Calculations on the (100) surface of orthorhombic cesium gold oxide CsAuO (space group Cmcm) (film thickness 5.8 Å) with r²SCAN yield a specific surface energy of 0.2 J m⁻².
With GGA-PBEsol, we obtain for an oxygen atom occupying a sulfur lattice site in rhombohedral lithium scandium sulfide LiScS2 (space group R-3m) (1 in every 26 substituted) a lattice parameter a of 3.630 angstrom, a cell parameter along the c axis of 18.04 angstrom, an average of the 6 shortest interatomic distances from the doping site of 2.583 angstrom and a volumetric strain based on volume per atom of -0.689 %.
Experiment gives HfSi (Pnma) a volume of 16.97 Å³/atom (diffraction). Calculations on FeB-type hafnium monosilicide (space group Pnma) with CHGNet 0.3.0 (machine-learned potential) yield a volume per atom of 17 Å³ per atom.
With LDA, we obtain for the (100) surface of Ga2Al3As5 (space group Imm2) (8.1 Å film) (remark: doubtful: it includes the strain energy of another functional's geometry) a specific surface energy of 0.8 J m⁻².
Calculations on a neutral missing gallium atom in monoclinic ordered Ga0.5Al0.5 (space group C2/m) (aluminum-rich, 36 atoms/cell) with PET-MAD-S 1.6 (machine-learned potential) yield an energy of formation of 0.3 eV.
With GGA-PBE, we obtain for monoclinic molybdenum cobalt sulfide Mo2CoS4 (space group C2/m) a density of states within about 0.2 eV of the Fermi energy of 0.516 states/eV per atom.
With HSE, we obtain for a neutral missing selenium atom (site 3 of 3) in trigonal MoSe3TeW (space group P3m1) (supercell of 24 atoms) a calculated max. energy gap near E_F of 0.893 eV and a calculated energy gap between occupied and unoccupied states of 0.893 eV.
Calculations on monoclinic Al5As3PSb (space group Cm) with PET-OMat-S (machine-learned potential) yield a bulk modulus K of 65 GPa.
Calculations on a (100) film of InSb (about 8 Å thick, with P for the outermost Sb) with GGA-PBEsol yield a work function φ of 4.5 eV.
With r²SCAN+rVV10, we obtain for a neutral missing magnesium atom in brucite H2MgO2 (supercell of 45 atoms) a net μ_spin per cell of 2 Bohr magnetons and a maximum atom-resolved spin moment of 0.092 Bohr magnetons.
In the lab, the (001) surface of MgO (Fm-3m) shows a surface energy of 1.2 J/m² ((001) face, extrapolated to 0 K, cleavage or contact angle). Calculations on the (001) surface of MgO (space group Fm-3m) (10.4 Å film) with rigid-ion Morse (force field) yield a specific surface energy of 1.1 J m⁻².
Calculations on the (11-20) surface of FePd (space group R-3m) (4.0 Å film) with GGA-PBEsol yield a work function φ of 4.6 eV.
As measured, Nb2O5 (phase not stated) has an electron affinity of 4.33 eV. With RPBE, we obtain for the (100) surface of R-Nb2O5 (space group C2/m) (6.4 Å film) an electron affinity of 3.7 eV.
With GGA-PBEsol, we obtain for the (10-10) surface of NiAs-type MoN (space group P63/mmc) (7.5 Å film) an average nearest-neighbor distance of 2.106 angstrom, a separation of the film's two opposite outermost atomic planes of 6.282 angstrom and a closest atom–atom distance of 2.086 angstrom.
With GGA-PBE, we obtain for tetragonal GeO8SiZr2 (space group I-4) (remark: doubtful) a cell parameter along the c axis of 10.67 angstrom.
Experiment gives WSi2 (I4/mmm) a work function of 4.7 eV (300 K). With optB88-vdW, we obtain for the (0001) surface of C40 tungsten disilicide (film thickness 11.0 Å) a work function φ of 4.5 eV.
With GGA-PBE, we obtain for the (11-20) surface of In2PAs (space group R3m) (8.6 Å film) an ionisation energy of 5.1 eV.
Calculations on the neutral magnesium self-interstitial in rhombohedral intermetallic MgSc (space group R-3m) (scandium-rich, 32 atoms/cell) with GGA-PBE (remark: doubtful: it includes the strain energy of another functional's geometry) yield an energy of formation of 1.9 eV.
With revTPSS, we obtain for a neutral zinc antisite on the arsenic site (next to 1 Sn and 3 Zn) in rhombohedral zinc tin arsenide (space group R3m) (vs. pure elements, 28 atoms/cell) (remark: doubtful: it includes the strain energy of another functional's geometry) an energy of formation of 2.0 eV.
Calculations on the (110) surface of tetragonal intermetallic Fe2CoNi (space group P4/mmm) (film thickness 8.1 Å) with GGA-PBEsol (remark: doubtful: the cells may differ in a second way, such as a distortion that only some of them made, so their differences needn't come from the stated change) yield a density of states within about 0.2 eV of the Fermi energy of 0.784 states/eV per atom and a spin polarization near E_F of -61.90 %.
Calculations on rhombohedral ordered Sn0.25Ge0.75 (space group R3m) with GGA-PBEsol yield a volume per atom of 26 Å³ per atom.
With HSE, we obtain for tetragonal ordered Ta0.5Nb0.5Te4 (space group P422) (remark: doubtful: it includes the strain energy of another functional's geometry) a mixing energy relative to NbTe4 and TaTe4 in the P4/mcc structure of -3.274 meV atom⁻¹.
Calculations on the (11-20) surface of trigonal indium gallium aluminum phosphide InGaAlP3 (space group P3m1) (film thickness 4.0 Å) with GGA-PBE yield an electron affinity of 3.7 eV.
Calculations on a (110) film of Al2Cu (about 12 Å thick) with revPBE yield a work function φ of 4.4 eV.
Experimentally, ZrO2 (phase not stated) has an electron affinity of 2.07 eV. With LDA, we obtain for the (100) surface of polar orthorhombic zirconium dioxide (film thickness 10.6 Å) (remark: doubtful) an electron affinity of 4.3 eV.
Calculations on the (010) surface of orthorhombic intermetallic NiCu2 (space group Immm) (film thickness 5.4 Å) with MEAM (force field) yield a specific surface energy of 1.5 J m⁻².
With LDA, we obtain for a bromine atom occupying a selenium lattice site (next to 3 Ti) in trigonal ordered Hf0.5Ti0.5Se2 (space group P-3m1) (1 in every 16 substituted) (remark: doubtful: it includes the strain energy of another functional's geometry) a ΔE_sub of -0.9 eV.
Measurements on Al (Fm-3m) find a vacancy formation energy of 0.67 eV (monovacancy). Calculations on a neutral lattice vacancy in hexagonal close-packed aluminum (vs. pure elements, 48 atoms/cell) with MEAM (force field) yield an energy of formation of 0.6 eV.
With GGA-PBEsol, we obtain for orthorhombic ordered Si0.5Ge0.5 (space group Imm2) a volume per atom of 21 Å³ per atom.
With PET-MAD-S 1.6 (machine-learned potential), we obtain for tetragonal ordered YAl0.5In2.5 (space group I4/mmm) a bulk modulus K of 58 GPa.
Calculations on monoclinic ordered Mg0.75Zn0.25O (space group C2/m) with GGA-PBE yield a lattice parameter a of 10.01 angstrom, a unit-cell parameter b of 3.022 angstrom, a cell parameter along the c axis of 5.228 angstrom and a conventional unit-cell parameter β of 100.1 deg.
Experiment gives Na (Im-3m) a volume of 37.98 Å³/atom (78 K, diffraction). With PET-OMat-S (machine-learned potential), we obtain for Na (space group Im-3m) a volume per atom of 37 Å³ per atom.